DFT results

## Ir5Ba2B4 [Fmmm], (0 1 0) slab
r²SCAN results
vacuum work function: 2.27 eV

## Ga2CuTa [P4/mmm]
r²SCAN results
Ta d-orbital PDOS at EF: 0.457 per eV per Ta atom

## Cr2B3 [Cmcm]
r²SCAN results
maximum local magnetic moment: 1.62 μB
μ_0M_s: 0.00 T
absolute spin polarisation at the Fermi level: 0.00 %

## Al2O3 [Pbcn]
r²SCAN results
formation enthalpy: -3.21 eV atom⁻¹
experimental value: Al2O3 (corundum, R-3c): formation enthalpy = -1675.7 kJ/mol (single crystal, 298.15 K, combustion calorimetry)

## defect chalcopyrite zinc aluminum telluride
AFQMC on cohesion (with the RPA's size correction) results
AFQMC cohesive energy: 3.167 eV atom⁻¹
fraction of the cohesive energy due to electron correlation: 43 %

## Ag2NiF4 [P21/c]
r²SCAN results
maximum local magnetic moment: 1.69 μB
μ_0M_s: 0.00 T
lowest energy among non-FM spin configurations, referenced to FM: -36 meV per magnetic atom

## VLiTe2 [C2/m]
r2SCAN+rVV10 results
magnetic moment per atom: 0.51 Bohr magnetons per atom

## RbTbO2 [R-3m], (10-14) surface
r2SCAN+rVV10 results
remark: 4f levels left out
E_vac − E_VBM: 3.80 eV

## Sr4V4O11 [Pm]
r2SCAN+U+rVV10 results
formation enthalpy: -2.89 eV atom⁻¹

## Ga2AgNaO4 [P2_1], non-spin-polarized
r²SCAN results
D_calc: 5.19 g/cm³
atomization energy per atom: 4.32 eV atom⁻¹

## GaAuO2 [R-3m]
r²SCAN results
shear elastic modulus: 60 GPa
tensile modulus: 162 GPa

## MgGeF6 (magnesium hexafluorogermanate) [R-3]
r²SCAN results
bulk modulus B: 31 GPa

## V2NaO4 [C2/c]
r2SCAN+U results
calculated Eg: 0.48 eV

## NaLaRuH6 [F-43m]
r²SCAN results
formation enthalpy: -0.60 eV atom⁻¹

## Zr6MgO12 [R-3]
r²SCAN results
average volume per atom: 11.7 Å3/atom

## double perovskite TaInSr2O6
r2SCAN+rVV10 results
formation enthalpy: -3.04 eV atom⁻¹

## CoNiS4 [P2_1/c]
r²SCAN results
magnetic moment per atom: 0.17 Bohr magnetons per atom

## ordered In0.75Al0.25P [I-42m]
HSE06 results
calculated Eg: 2.05 eV
experimental value: In0.75Al0.25P (alloy, P63mc): band gap = 2.05 eV (nanostructure, 300 K, cathodoluminescence)

## GaZr2 [I4/mcm]
r²SCAN results
bulk modulus B: 112 GPa

## YSrSi4N7 [P6_3mc]
r²SCAN results
average volume per atom: 11.8 Å3/atom
experimental value: volume = 11.57 Å³/atom (diffraction)

## tetragonal dichromium boride, (1 1 1) slab, non-spin-polarized
r²SCAN results
surface formation energy: 3.92 J/m²

## InBiO2 [P6_3/mmc], (20-21) slab
r2SCAN+rVV10 results
surface formation energy: 0.99 J/m²

## MoCs2I6 [Fm-3m], (2 1 0) slab
r2SCAN+rVV10 results
surface formation energy: 0.23 J/m²

## Fe3Cd2 [R-3m]
r²SCAN results
average volume per atom: 15.9 Å3/atom

## GaPdLi2 [F-43m]
r2SCAN+rVV10 results
D_calc: 5.78 g/cm³
energy relative to the most stable decomposition products: -22 meV atom⁻¹
atomization energy per atom: 3.20 eV atom⁻¹
D(EF): 0.34 per eV per atom

## ordered MgSiAs0.5P1.5 [C2]
AFQMC on cohesion (against r2SCAN) results
AFQMC correction to E_coh: 0.04 eV atom⁻¹

## BaS3 (barium trisulfide) [P-42_1m]
r2SCAN+rVV10 results
average volume per atom: 24.6 Å3/atom
experimental value: BaS3 (P21212): volume = 24.16 Å³/atom (diffraction)

## GaV4C2 [Cmcm], (0 1 1) slab
r²SCAN results
surface formation energy: 2.50 J/m²

## ZnMg2Se2S [Cmc2_1]
r²SCAN results
formation enthalpy: -1.31 eV atom⁻¹

## Al3CoY3 [C2/m]
r²SCAN results
bulk modulus B: 68 GPa

## Ca3LaCr2Ti2O12 [Pm]
HSE06 results
calculated minimum direct energy gap: 0.64 eV

## RuZnO4 [Cmmm]
r²SCAN results
shear elastic modulus: 70 GPa
tensile modulus: 185 GPa